Simulation summary

Crystal  Space group  Method  Remark  Calculated bandgap energy [eV]  experiment
YBO3  #167  TASK  -  7.01  -
Cs2TeO3  #150  DFT-HSE06  -  4.71  -
CdMgF4  #13  GW (G₀W₀@r2SCAN)  -  8.39  -
Cs3C8  #166  DFT-r2SCAN  -  0.00  -
PrCoGa3  I4mm  DFT (LDA)  4f levels left out  0.00  -
AlInSiSe4  #23  DD-RSH-CAM with spin-orbit coupling  -  3.33  -
TaRhSr2O6  #14  DFT-HSE06  -  3.15  -
Sn2SiO4  #15  r2SCAN+rVV10  -  2.52  -
Ir4In3GaB2  Cm  DFT-r2SCAN  -  0.00  -
PbHF3  #11  DFT-HSE06  -  5.78  -
Ir2CsSi2  #139  r2SCAN+rVV10  -  0.00  -
SnCdCl6  #149  r2SCAN+rVV10  -  2.06  -
Pt3In4  C2/m  DFT-r2SCAN  -  0.00  -
rosiaite (PbSb2O6)  -  DFT-HSE06  -  3.29  optical gap = 3.54 eV (taking the edge as indirect, at an unstated temperature, by diffuse reflectance, on a powder)
HfZrBi  P4/nmm  r2SCAN+rVV10  -  0.00  -
SnCl2F2  #139  DFT-HSE06  -  3.96  -
Ir3Zr2ThSb3  #44  DFT-HSE06  -  1.91  -
TlYO8N2  #13  DFT-HSE06  -  2.94  -
CeH2P2O6  #164  r2SCAN+rVV10  -  1.69  -
WCo3  Pm-3m  DFT-PBE  -  0.00  -
LiNaIBr  #156  DFT-HSE06  -  5.03  -
SnMgCl6  #149  TASK  -  4.07  -
NiTi2Te4  C2/m  DFT-HSE06  -  0.00  -
ZrH2P2O6  #164  DD-r2SCANH with spin-orbit coupling  -  8.00  -